First-principles data

Task: estimate the DFT (PBEsol) result for Ba2Cu2PAs (P-6m2, #187) (biaxially strained by +1.5% in the (10-10) plane).
Answer: V/N 23.8 Å³/atom

Task: estimate the MS-PBEl result for HfO2 (Pbcn, #60) (uniaxial strain ε = -1.5% along [001]).
Answer: conduction-band effective mass 1.00 mₑ

Task: estimate the r2SCAN meta-GGA result for Ba2YFe3O8 (P4/mmm, #123) (biaxially strained by -1.5% in the (100) plane).
Answer: lattice parameter c 11.74 angstrom, D_calc 6.096 g/cm^3, mean nearest-neighbor separation 2.081 angstrom, shortest O–X distance (X in the first shell) 1.838 angstrom, d_max from O to its first coordination shell 2.161 angstrom and out-of-plane strain normal to (100) 1.462 %
In the lab, unstrained Ba2YFe3O8 (P4/mmm) shows a = 3.917, c = 11.825 Å (295 K, neutron powder diffraction).

Task: estimate the PBEsol+DMFT result for CuNiSn (P-62m, #189).
Answer: largest persistent d-electron local moment in the paramagnet 0.051 μB, maximum short-time (τ = 0) d-shell moment 0.939 μB and mass enhancement m*/m 1.208